crystal & symmetry & system & functional & remark & top zone-centre optical mode [cm^-1] & measured \\
\hline
Pt6CdAg3 & Pm & +1.5% biaxial strain in the (010) plane & DFT-PBEsol & without LO-TO splitting & 202 & - \\
HfMo3S5Te3 & P3m1, no. 156 & - & rVV10 & without LO-TO splitting & 406 & - \\
WSnO4 & Pnna, no. 52 & +2.25% equibiaxial strain in (100) & PET-OMAD-S (machine-learned potential) & without LO-TO splitting & 932 & unstrained WSnO4 (Pnna): highest zone-centre phonon 778 cm⁻¹ (powder, micro-Raman spectroscopy) \\
AuPbBi & P3m1 & - & hybrid DFT (HSE06) & doubtful: it relaxed to a cell whose proportions differ from the given one's by over 8%; without LO-TO splitting & 119 & - \\
Zn4S3Se & I4/mmm, no. 139 & - & PET-MAD-S 1.6 (machine-learned potential) & without LO-TO splitting & 290 & - \\
AuCoS2 & R-3m, no. 166 & - & DFT-PBEsol & without LO-TO splitting & 440 & - \\
Hg2Cd2SeTe3 & Fmm2 & - & DFT-PBEsol & without LO-TO splitting & 175 & - \\
Mg2NiSi & P63/mmc & - & MACE-MPA-0 (machine-learned potential) & without LO-TO splitting & 339 & - \\
InAlPSb & R3m & - & DFT-PBEsol & doubtful: differences from other cells or methods may come from unequal k-meshes, smearings or other settings; without LO-TO splitting & 419 & - \\
Hg2SSe & Pmm2, no. 25 & - & DFT (r2SCAN) & without LO-TO splitting & 252 & - \\
SnGeS3 & R-3, no. 148 & - & DFT (LDA) & without LO-TO splitting & 299 & SnGeS3 (P21/c): highest zone-centre phonon 432 cm⁻¹ (single crystal, 4.2 K, unpolarised Raman scattering) \\
Al2S2Se & Imm2, no. 44 & - & PET-OMAD-S (machine-learned potential) & without LO-TO splitting & 435 & - \\